Simulation summary

## TiNbPdAu [No. 99]
r2SCAN meta-GGA results
cell volume per atom: 16.6 Å^3/atom

## Li3VO4·8H2O [No. 7]
r²SCAN+rVV10 results
cell volume per atom: 8.7 Å^3/atom

## NaAgGaCl5 [No. 15]
r²SCAN+rVV10 results
cell volume per atom: 26.0 Å^3/atom

## NbMnP [P21/m]
r2SCAN meta-GGA results
cell volume per atom: 13.5 Å^3/atom

## RaLuFe4O7 [No. 1]
r²SCAN+U results
cell volume per atom: 13.9 Å^3/atom

## Ti4WIr3 [No. 123]
r2SCAN meta-GGA results
cell volume per atom: 15.1 Å^3/atom

## FrKPo2 [No. 187]
r²SCAN+rVV10 results
cell volume per atom: 52.6 Å^3/atom

## Ga2AlSb3 [No. 119]
r²SCAN+rVV10 results
cell volume per atom: 28.7 Å^3/atom

## C6H4N2O7U [C2]
r²SCAN+rVV10 results
cell volume per atom: 12.6 Å^3/atom

## C8H7N5O2 [P-1]
r²SCAN+rVV10 results
cell volume per atom: 9.9 Å^3/atom
experiment: volume 10.39 Å³/atom (173 K, diffraction)

## Rb3K2As4 [No. 12]
r²SCAN+rVV10 results
cell volume per atom: 33.7 Å^3/atom

## Ra2NpAmO6 [No. 225]
r2SCAN meta-GGA results
cell volume per atom: 17.6 Å^3/atom

## Ba2GdInSe5 [No. 36]
r²SCAN+rVV10 results
cell volume per atom: 29.9 Å^3/atom
experiment: volume 29.57 Å³/atom (153 K, diffraction)

## CsIn2PuI6 [P1]
r²SCAN+U results
cell volume per atom: 50.6 Å^3/atom

## YIrAl5 [No. 123]
r2SCAN meta-GGA results
cell volume per atom: 18.1 Å^3/atom

## Ni6SbTe2 [No. 107]
r2SCAN meta-GGA results
cell volume per atom: 15.2 Å^3/atom

## Ti2Mo4Al3C3 [No. 15]
r2SCAN meta-GGA results
cell volume per atom: 13.3 Å^3/atom

## Rh3Pt8Cu2 [No. 2]
r2SCAN meta-GGA results
cell volume per atom: 14.4 Å^3/atom

## C16H15N5O [No. 2]
r²SCAN+rVV10 results
cell volume per atom: 9.1 Å^3/atom

## La2ScAg3Sn4 [P-4m2]
r2SCAN meta-GGA results
cell volume per atom: 25.5 Å^3/atom

## ordered Cs0.75Rb0.25H [No. 139]
r²SCAN+rVV10 results
cell volume per atom: 30.0 Å^3/atom

## Co6Ge2B [No. 38]
r2SCAN meta-GGA results
cell volume per atom: 10.7 Å^3/atom

## HfZrNiAs [No. 11]
r2SCAN meta-GGA results
cell volume per atom: 17.4 Å^3/atom

## Hf2FeIr9 [No. 123]
r2SCAN meta-GGA results
cell volume per atom: 14.8 Å^3/atom

## KAlCr2O8 [No. 164]
r2SCAN meta-GGA results
cell volume per atom: 14.6 Å^3/atom

## K3CeCu2Cl9 [No. 12]
r²SCAN+rVV10 results
cell volume per atom: 26.0 Å^3/atom

## ScZrRuZn [No. 216]
r2SCAN meta-GGA results
cell volume per atom: 17.6 Å^3/atom

## Y4TeSe2S [No. 10]
r2SCAN meta-GGA results
cell volume per atom: 24.7 Å^3/atom

## Co2O(CO3)2 [No. 5]
r²SCAN+U results
cell volume per atom: 16.6 Å^3/atom

## CeTa3O9 [No. 12]
r²SCAN+U results
cell volume per atom: 12.0 Å^3/atom
experiment: volume 12.00 Å³/atom (diffraction)

## BaAgInSe3 [No. 11]
r²SCAN+rVV10 results
cell volume per atom: 26.6 Å^3/atom

## CuNiAuO4 [Imma]
r²SCAN+U results
cell volume per atom: 11.1 Å^3/atom